Q: What does PBEsol give for CsTaCl6 [C2/m]?
A: The atomic volume is 32 A^3/atom.

Q: What does r²SCAN+D3(BJ) give for Ga [Cmcm]?
A: The atomic volume is 18 A^3/atom.
When it is measured, the volume is 18.68 Å³/atom (257 K, diffraction).

Q: What does Stillinger-Weber (force field) give for Zn6S2SeTe3 [Cm]?
A: The atomic volume is 25 A^3/atom.

Task: estimate the PET-OMat-S (machine-learned potential) result for Co4NiCu2 [R-3m].
Answer: atomic volume 11 A^3/atom

Task: estimate the PET-OMat-S (machine-learned potential) result for Cs3Cl2Br [P-3m1, No. 164].
Answer: atomic volume 46 A^3/atom

Task: estimate the MACE-MPA-0 (machine-learned potential) result for Ta3Ru4Al [P4/mmm, No. 123].
Answer: atomic volume 15 A^3/atom

Q: What does r2SCAN give for PtAgGa2 [Pmc21, No. 26]?
A: The atomic volume is 17 A^3/atom.

Q: What does PBEsol give for CdInGaGeN4 [I-4, No. 82]?
A: The atomic volume is 13 A^3/atom.

Task: estimate the LDA result for GeSi3 [Pmmn].
Answer: atomic volume 20 A^3/atom

Q: What does SevenNet-0 (machine-learned potential) give for hcp Co [P63/mmc, No. 194]?
A: The atomic volume is 11 A^3/atom.
In experiments on it, the volume is 11.08 Å³/atom (diffraction).

Q: What does SevenNet-0 (machine-learned potential) give for ordered In0.6Al0.1Ga0.3P [C2, No. 5]?
A: The atomic volume is 24 A^3/atom.

Task: estimate the PBEsol result for Nb2C [P-3m1, No. 164].
Answer: atomic volume 14 A^3/atom

Task: estimate the PBEsol result for AuSn4Sb2 [C2/m, No. 12].
Answer: atomic volume 28 A^3/atom

Q: What does r2SCAN give for SnGePbSi5 [Cm, No. 8]?
A: The atomic volume is 24 A^3/atom.

Q: What does PBEsol give for Sr2RuGa3 [P63/mmc]?
A: The atomic volume is 21 A^3/atom.

Task: estimate the PBEsol result for Zr2NiIr3 [R-3m, No. 166].
Answer: atomic volume 16 A^3/atom